1. LiRuF6 (P312), +1% biaxial strain in the (11-20) plane: vdW-DF-C09 volume per atom 11.9 A^3/atom
2. FrCsAgInCl6 (F-43m): DFT-PBEsol volume per atom 28.2 A^3/atom
3. TaAuCo (P6_3/mmc): optB88-vdW volume per atom 15.3 A^3/atom
4. Mg2Cd2Se3Te (Cm): PET-OMAD-S (machine-learned potential) volume per atom 22.7 A^3/atom
5. ScAg5 (P-62m): DFT (LDA) volume per atom 16.6 A^3/atom
6. TiGeO4 (I-4m2), -3.6% biaxial strain in the (110) plane: PBEsol+U volume per atom 10.7 A^3/atom
7. Zr3S2Se4 (P-3m1), -1% biaxial strain in the (0001) plane: DFT (LDA) volume per atom 22.6 A^3/atom
8. Ga2AlN2P (Imm2), +0.5% biaxial strain in the (100) plane: DFT-PBEsol volume per atom 13.8 A^3/atom
9. Cd3Hg2Te5 (R3m): DFT-HSE06 volume per atom 35.3 A^3/atom
10. Y3AlN (Pm-3m), -0.8% biaxial strain in the (111) plane: BLYP volume per atom 22.5 A^3/atom
11. CdI2-type SiS2 (P-3m1): rev-vdW-DF2 volume per atom 18.3 A^3/atom; vs experimental value: SiS2 (I-42d): volume 21.34 Å³/atom (diffraction)
12. Cd3ZnS3Te (P3m1): HISS volume per atom 25.8 A^3/atom